Al5Si (Cmmm)
functional: DFT-r2SCAN
energy of formation: 0.1 eV per atom

Cu2Nb (P6/mmm), in the NbAu2 lattice
functional: AM05+SOC
density of states within about 0.2 eV of the Fermi level: 0.419 states/eV per atom
mean Fermi velocity: 3.884 10⁵ m/s

MnIrZrMg (F-43m)
functional: HISS
net moment: 1.0 μB per atom

NaLiSrSiO4 (I-4), -3% biaxial strain in the (001) plane, other dimensions held
functional: DFT-r2SCAN
static permittivity: 8

Zn3S2Se (R3m)
functional: PET-OMat-S (machine-learned potential)
volume: 21 Å³ per atom

ordered NiAl1.5In0.5 (Pn-3m)
functional: HISS
remark: doubtful
density of states within about 0.4 eV of the Fermi level: 0.294 states/eV per atom

Rb2TiCl4Br2 (I4/mmm), +1.6% biaxial strain in the (001) plane
functional: DFT-HSE06
calculated band gap: 3.1 eV

Pd (Fm-3m)
functional: optB86b-vdW
density of states within about 0.2 eV of the Fermi level: 2.254 states/eV per atom
mean Fermi velocity: 2.873 10⁵ m/s
Drude plasma energy (mean over directions): 7.253 eV
resistivity times mean free path, ρλ (mean over directions): 4.224 10⁻¹⁶ Ω m²
experiment: plasma energy 5.5 eV

GaZn2Ag (R3m), +2.25% shear deformation between [1-100] and [11-20]
functional: HISS
calculated band gap: 0.0 eV

PdRb2F6 (Fm-3m)
functional: DFT-r2SCAN
volume: 17 Å³ per atom
experiment: volume 17.48 Å³/atom (diffraction)

LaYSc2Ge2O10 (C2)
functional: DFT (LDA)
mean electron mass: 0.47 electron masses

ordered Hf0.5Zr1.5Pd (P4mm)
functional: rev-vdW-DF2
density of states within about 0.2 eV of the Fermi level: 0.696 states/eV per atom

PNO2F6 (Cmmm), at 1.5 GPa
functional: r2SCAN+D3(BJ)
calculated band gap: 3.8 eV

Zn2MgSSe2 (I-4m2), biaxial ε_∥ = +3%, (100) plane
functional: DFT-r2SCAN
mean lattice thermal conductivity at 300 K: 10.95 W/(m K)
lattice thermal conductivity across the c axis at 300 K: 12.47 W/(m K)
mean lattice thermal conductivity at 300 K with a single isotope of each element: 11.36 W/(m K)

In3CrNb2Hf6 (Cmmm)
functional: MACE-MPA-0 (machine-learned potential)
bulk modulus: 111 GPa

Zr3SSe5 (P3m1), (0001) biaxial strain, ε_∥ = +2%, ε_⊥ = 0
functional: HSE06+D3(BJ)
calculated smallest direct gap: 1.434 eV
energy relative to the unstrained cell: 8.845 meV/atom
mean in-plane stress, positive in tension: 2.912 GPa

SnAuAg (R-3m)
functional: PET-MAD-S 1.6 (machine-learned potential)
elastic Debye temperature: 122.8 K

GaHgRhIr (F-43m)
functional: DFT-r2SCAN
energy of formation: 0.0 eV per atom

gallium monoarsenide (P63/mmc)
functional: DFT-PBEsol
calculated band gap: 0.0 eV
experiment: GaAs (F-43m): band gap 1.42 eV (300 K)

HfTiOS (P63mc)
functional: DFT-HSE06
energy of formation: -1.8 eV per atom

AlPtSi (P4/nmm)
functional: MS2
remark: doubtful: it includes the strain energy of another functional's geometry
energy of formation: -0.6 eV per atom

SnAgPd2 (Fm-3m)
functional: DFT-PBEsol
bulk modulus: 156 GPa

Mg3RbKGeP4 (P2)
functional: DFT-r2SCAN
highest zone-centre vibration of the computed cell: 381.4 cm⁻¹
energy of mixing from Rb2Mg3GeP4 and K2Mg3GeP4 in the C222 structure: 0.496 meV/atom

ZrTiN2O (C2/m)
functional: DFT-HSE06
calculated smallest direct gap: 1.883 eV